[GFN1-xTB (tight binding)] B1 germanium carbide, (001)-plane biaxial strain: +1.5%: average DOS within approximately ±0.2 eV of the Fermi level = 0.489 states/eV per atom, average vF = 5.534 10⁵ m/s, strain energy Es = 4.114 meV/atom, ⟨σ∥⟩ (tension positive) = 4.454 GPa
[SevenNet-0 (machine-learned potential)] HfGeSi2O8 in Pmmm, no. 47: bulk modulus B = 244 GPa
[PBE] Ag8LuKSb4 in C2/m, no. 12, pressure: 4.5 GPa: average DOS within approximately ±0.4 eV of the Fermi level = 0.198 states/eV per atom
[SevenNet-l3i5 (machine-learned potential)] LaLuF6 in P2/m: lowest optical-branch frequency at the BZ center (negative for an imaginary mode) = -72.66 cm-1
[PBE] Cd2Ni3Co3C2 in P4mm, no. 99, (110)-plane biaxial strain: +1.5%: a-axis lattice constant = 3.852 Å, c lattice constant = 7.809 Å, theoretical density = 8.629 g cm⁻³, average nearest-neighbor distance = 2.077 Å, shortest Ni–neighbor distance in the first coordination shell = 1.926 Å, maximum first-shell bond length around nickel = 1.977 Å
[WC] hcp Ag in P63/mmc: average DOS within approximately ±0.2 eV of the Fermi level = 0.291 states/eV per atom
[PET-MAD-S 1.6 (machine-learned potential)] Pb4SeTe3 in R-3m, no. 166: mean atomic volume = 33.7 Å3/atom
[r2SCAN] Fe4NiCrO8 in Imm2, no. 44: net magnetic moment μ = 1.00 μ_B/atom
[PBE] MnMgSe2 in P-4m2, no. 115, pressure: 1 GPa: a-axis lattice constant = 4.147 Å, c lattice constant = 5.870 Å, theoretical density = 3.901 g cm⁻³, average nearest-neighbor distance = 2.525 Å, shortest Se–neighbor distance in the first coordination shell = 2.510 Å, maximum first-shell bond length around selenium = 2.572 Å
[PBEsol] zircon-type hafnium(IV) silicate: a-axis lattice constant = 6.561 Å, c lattice constant = 5.961 Å, theoretical density = 7.003 g cm⁻³, average nearest-neighbor distance = 1.710 Å, shortest Hf–neighbor distance in the first coordination shell = 2.104 Å, maximum first-shell bond length around hafnium = 2.249 Å [lab value: a = 6.573, c = 5.964 Å (hafnon), density 7 g/cm³ (hafnon, zircon type)]
[PBE] AlGa4InSb6 in P3m1, no. 156: mean atomic volume = 31.2 Å3/atom
[SCAN] Sn4Mn6ScGe2 in P6/mmm, no. 191: average DOS within approximately ±0.4 eV of the Fermi level = 0.516 states/eV per atom, spin polarization near the Fermi level = -20.91 %, largest on-site spin moment = 2.562 Bohr magnetons
[r2SCAN] Cr4ZrN5 in I4/mmm, no. 139: average DOS within approximately ±0.2 eV of the Fermi level = 0.224 states/eV per atom, spin polarization near the Fermi level = 23.13 %, largest on-site spin moment = 2.800 Bohr magnetons
[PBE] CaCu3Ti4O12 (calcium copper titanium oxide) in Im-3, no. 204, (001)-plane biaxial strain: +0.75%: mean atomic volume = 10.5 Å3/atom [lab value: unstrained CaCu3Ti4O12 (Im-3): volume 10.09 Å³/atom (diffraction)]
[HSE06+D3(BJ)] Al4GaP4As in R3m, no. 160: theoretical minimum direct energy gap = 2.729 eV
[PBE] PbAlAu2Li4 in R3m, no. 160: mean atomic volume = 16.9 Å3/atom
[PBEsol] AgNi in R-3m, no. 166: enthalpy of formation = 0.27 eV atom⁻¹
[PBE] ScBr2 in Fm-3m, no. 225: enthalpy of formation = -1.29 eV atom⁻¹
[PBEsol] rutile titanium(IV) oxide, sheared by +3% between the [001] and [100] axes: average nearest-neighbor distance = 1.935 Å, shortest Ti–neighbor distance in the first coordination shell = 1.935 Å, maximum first-shell bond length around titanium = 1.978 Å
[PBE+U] Ga4Cu4Gd2Ho in C2/m, no. 12: mean atomic volume = 18.6 Å3/atom
[MACE-MPA-0 (machine-learned potential)] Ga2Fe in P4/mmm, no. 123: mean atomic volume = 14.8 Å3/atom
[r2SCAN] InBa2PO6 in P4/mmm, no. 123: theoretical minimum direct energy gap = 1.906 eV
[PET-OMat-S+D3(BJ) (machine-learned potential)] B4N3As in P-6m2, no. 187: mean atomic volume = 11.7 Å3/atom
[PBEsol] SiO2 (silicon(IV) oxide) in Ima2, no. 46, ε_[100] = -0.75%, uniaxial: maximum first-shell bond length around oxygen = 1.623 Å, average transverse strain = 0.393 %